Simulation summary

Compound & Symmetry & Case & Functional & Remark & Result & experiment \\
\hline
hcp Ag(0001) surface & P6$_3$/mmc & 7.2-Å-thick slab & PBE & - & mean distance to the nearest neighbour 2.916 Å; distance between the film's outermost nuclei 4.751 Å; shortest distance between two atoms 2.916 Å & - \\
Hf2TiMoC4 & C2/m & - & PBEsol & - & energy of formation -0.75 eV per atom & - \\
hafnium zirconium oxide Hf$_3$ZrO$_8$ & P-4m2 & neutral Zr on the Hf site (site 1 of 2), calculated in a cell of 48 atoms & PBEsol & - & mean outward shift of the defect site's first shell of neighbours 0.006 Å; largest shift of a host atom 0.013 Å & - \\
ZnCdSe2O6 & P21/c & - & PBEsol & - & mean electron mass 0.65 electron masses & - \\
indium aluminum antimonide InAl$_2$Sb$_3$ & Imm2 & (100) face, 8.9-Å-thick slab & PBEsol & - & calculated band gap 0.71 eV & - \\
hcp Rh(0001) surface & P6$_3$/mmc & 15.2-Å-thick slab & LDA & - & work function 5.63 eV & Rh (Fm-3m): work function = 4.98 eV (thermionic) \\
Ga$_5$P$_2$As$_3$(100) surface & Imm2 & 3.9-Å-thick slab & HSE06@PBE & doubtful: the k-points may have missed a band edge, or a crossing of bands & calculated band gap 2.43 eV & bulk GaAs0.6P0.4 (alloy, F-43m): band gap = 1.91 eV (300 K) \\
yttrium scandium indium nitride YScIn$_2$N$_4$ & R-3m & - & MACE-MPA-0 (machine-learned potential) & - & bulk modulus 136 GPa & - \\